| Crystal | Space group | Method | Result | experimental value |
|---|---|---|---|---|
| CsTaB2O6 | Cm | r2SCAN, of the electrons alone, at long wavelengths | refractive index n 1.796; Δn 0.033 | - |
| Tl2CaO4 | Cmcm | r2SCAN, of the electrons alone, at long wavelengths | refractive index n 2.454; Δn 0.042 | - |
| Na5Sr4Nb7O24 | R3 | r2SCAN, of the electrons alone, at long wavelengths | refractive index n 2.113; Δn 0.100 | - |
| Ca7Mg5Te4O24 | R3 | r2SCAN, of the electrons alone, at long wavelengths | refractive index n 1.848; Δn 0.025 | - |
| ScOBr (scandium oxybromide) | Pmmn | r2SCAN, of the electrons alone, at long wavelengths | refractive index n 1.915; Δn 0.218 | - |
| BaSi2B2O8 | P321 | r2SCAN, of the electrons alone, at long wavelengths | refractive index n 1.630; Δn 0.020 | BaSi2B2O8 (Pnma): refractive index 1.656 (at 589 nm, greatest principal value) |
| ordered Na0.5Li0.5YO2 | C2 | r2SCAN, of the electrons alone, at long wavelengths | refractive index n 1.872; Δn 0.020 | - |
| RbCdScTe3 | Cmcm | PBEsol, of the electrons alone, at long wavelengths | refractive index n 2.912; Δn 0.761 | - |
| B1 barium oxide | - | r2SCAN, of the electrons alone, at long wavelengths | refractive index n 1.970; Δn 0.000 | refractive index 1.958 (halite type, at 589 nm) |
| NaLaO2 (sodium lanthanum oxide) | R-3m | r2SCAN, of the electrons alone, at long wavelengths | refractive index n 1.892; Δn 0.235 | - |
| Ca2Pb7F18 | P42/mnm | r2SCAN, of the electrons alone, at long wavelengths | refractive index n 1.728; Δn 0.000 | - |
| TaNS | Pmmn | r2SCAN, of the electrons alone, at long wavelengths | refractive index n 2.974; Δn 1.265 | - |
| ThB2P2O10 | Cc | r2SCAN, of the electrons alone, at long wavelengths | refractive index n 1.578; Δn 0.037 | - |
| AgCd2InS4 | Pmn21 | r2SCAN, of the electrons alone, at long wavelengths | refractive index n 2.421; Δn 0.022 | - |
| ferroelectric sodium nitrite | - | r2SCAN, of the electrons alone | refractive index n 1.479; Δn 0.289 | refractive index 1.3455 (single crystal, along a, minimum deviation) |
| Cs12Zr6AsF33 | P1 | r2SCAN, of the electrons alone, at long wavelengths | refractive index n 1.604; Δn 0.168 | - |
| KAgCl2 (potassium dichloroargentate) | Pmn21 | r2SCAN, of the electrons alone, at long wavelengths | refractive index n 1.738; Δn 0.059 | - |
| hexagonal La2O3 | P-3m1 | r2SCAN, of the electrons alone, at long wavelengths | refractive index n 2.109; Δn 0.027 | refractive index 2.03 (at 589 nm, only one index listed) |
| ScTaS4 | P2 | r2SCAN, of the electrons alone, at long wavelengths | refractive index n 2.819; Δn 0.871 | - |
| PbB2O2F4 | P1 | r2SCAN, of the electrons alone, at long wavelengths | refractive index n 1.622; Δn 0.119 | - |
| HgHfF6 | R-3 | r2SCAN, of the electrons alone, at long wavelengths | refractive index n 1.551; Δn 0.041 | - |
| BaBC3N3(CN) | C2/m | r2SCAN, of the electrons alone, at long wavelengths | refractive index n 1.613; Δn 0.028 | - |
| Na2HfF6 | P-31m | r2SCAN, of the electrons alone, at long wavelengths | refractive index n 1.416; Δn 0.004 | - |
| KTaOF4 | Immm | r2SCAN, of the electrons alone, at long wavelengths | refractive index n 1.505; Δn 0.288 | - |
| Ca2AcAsO6 | R3 | PBEsol, of the electrons alone, at long wavelengths | refractive index n 2.056; Δn 0.020 | - |
| MoS2 | P63/mmc | LDA, of the electrons alone, at long wavelengths | refractive index n 3.570; Δn 1.210 | refractive index 4.7 (hexagonal, at 589 nm, single value for anisotropic crystal), size of the birefringence 1.34 (layered, uniaxial, at 1550 nm, optically negative, spectroscopic ellipsometry) |
| TiSnO4 | P2/c | r2SCAN, of the electrons alone, at long wavelengths | refractive index n 2.298; Δn 0.087 | - |
| ordered K0.7Na0.3Cl | Cmmm | r2SCAN, of the electrons alone, at long wavelengths | refractive index n 1.512; Δn 0.002 | - |
| NaAuS2 | Amm2 | r2SCAN, of the electrons alone | refractive index n 2.499 | - |
| CsAlMo2O8 (cesium aluminum molybdate) | P-3m1 | r2SCAN, of the electrons alone, at long wavelengths | refractive index n 1.676; Δn 0.034 | - |
| Ba2OBr2 | Ibam | r2SCAN, of the electrons alone, at long wavelengths | refractive index n 1.804; Δn 0.026 | - |
| Pb2CuIn3S7 | Cm | r2SCAN, of the electrons alone, at long wavelengths | refractive index n 3.119; Δn 0.203 | - |